First-principles data

monoclinic Li$_3$GaIn$_2$O$_6$ (C2/m); PBE; average electron effective mass: 0.33 m_0
CuAu-ordered InGaP$_2$ (P$\bar{4}$m2); PBEsol; average electron effective mass: 0.08 m_0 [lab value: InGaP2 (alloy, F-43m): electron mass = 0.092 m_e (film, optically detected cyclotron resonance)]
monoclinic HgZn$_3$TeSe$_3$ (Cm); PBEsol; average electron effective mass: 0.05 m_0
InGaS2 (P-3m1); PBE+D3(BJ); average electron effective mass: 0.17 m_0
HfZrSn2S8 (C222); PBE; average electron effective mass: 0.63 m_0
monoclinic GeSiAs$_2$O (Cc); AM05; average electron effective mass: 0.34 m_0
monoclinic PbGe$_3$STe$_2$Se (Pm); LDA (remark: doubtful: the gap is so narrow that the bands may be inverted); average electron effective mass: 0.26 m_0
vacancy-ordered double perovskite Cs2PtCl6; r2SCAN+SOC; average electron effective mass: 0.95 m_0
monoclinic AlInPAs (Pm); RPBE; average electron effective mass: 0.14 m_0
trigonal LiCuInGaO$_4$ (P3m1); revPBE+D3(BJ)+U; average electron effective mass: 0.33 m_0
rhombohedral LuTlAsCl (R3m); LDA; average electron effective mass: 0.71 m_0
hexagonal Ga$_2$TeSe (P6$_3$mc), 2D sheet, 2 layers; rev-vdW-DF2; average electron effective mass: 0.13 m_0
monoclinic Mo$_3$S$_4$Se$_2$ (Cm); LDA (remark: doubtful); average electron effective mass: 0.58 m_0
orthorhombic Sb$_2$Se$_3$ (Pnma); LDA (remark: doubtful: the k-points may have missed a band edge, or a crossing of bands); average electron effective mass: 0.48 m_0 [lab value: electron mass = 2.2 m_e]
monoclinic CsH$_2$AsO$_4$ (P2$_1$/m); AM05; average electron effective mass: 0.53 m_0
Ga4S2SeTe (Pm); PBE; average electron effective mass: 0.30 m_0
GaAlInB5N8 (Pm); PBEsol; average electron effective mass: 0.76 m_0
SiGe3N4O2 (P1); WC; average electron effective mass: 0.38 m_0
Al4MgZnO8 (F-43m); PBE+D3; average electron effective mass: 0.35 m_0
WMoS4 (Cm); LDA (remark: doubtful); average electron effective mass: 0.68 m_0
SnSiGe2O8 (P-1); LDA; average electron effective mass: 0.28 m_0
monoclinic As$_2$Se$_3$ (P2$_1$/c); PBE+D3(BJ); average electron effective mass: 0.45 m_0 [lab value: As2Se3 (phase not stated): electron mass = 0.36 m_e]
monoclinic Sn$_5$GeN$_8$ (Pm); PBEsol (remark: doubtful: the gap is so narrow that the bands may be inverted); average electron effective mass: 0.11 m_0
rhombohedral MoSTe (R3m), 2D sheet, 1 layer; LDA; average electron effective mass: 0.66 m_0
Cd2Zn2Se3Te (Cm); PBEsol (remark: doubtful: the gap is so narrow that the bands may be inverted); average electron effective mass: 0.06 m_0
monoclinic Sb$_4$Se$_3$Te$_3$ (C2/m), 2D sheet, 2 layers; r2SCAN+D4; average electron effective mass: 0.11 m_0
monoclinic HfSn$_2$S$_6$ (C2/m), 2D sheet, 1 layer; LDA (remark: doubtful); average electron effective mass: 0.54 m_0
trigonal WSSe (P$\bar{3}$m1); PBE+D3(BJ); average electron effective mass: 0.50 m_0
monoclinic WMo$_3$Se$_4$S$_2$Te$_2$ (Pm); optB88-vdW; average electron effective mass: 0.76 m_0
CdSrBa4O6 (Pmmm); PBE+D3; average electron effective mass: 0.44 m_0
rhombohedral KNaI$_2$ (R$\bar{3}$m); PBEsol; average electron effective mass: 0.29 m_0
orthorhombic CdMg$_3$SeTe$_2$S (Pmm2); LDA; average electron effective mass: 0.18 m_0